Simulation summary

hybrid DFT (HSE06) gives a free-standing 2D crystal of Ga₂SeS a theoretical smallest direct gap of 3.047 eV. When TaRu (Pm-3m) is measured, a = 3.187 Å (diffraction). When TaRu (L1_0, P4/mmm) is measured, the density is 14.83 g/cm³. DFT (PBEsol) predicts that B2 TaRu (Pm-3m) has a lattice constant a of 3.142 Å, a density of 15.10 g/cm³ and a mean distance to the nearest neighbour of 2.721 Å.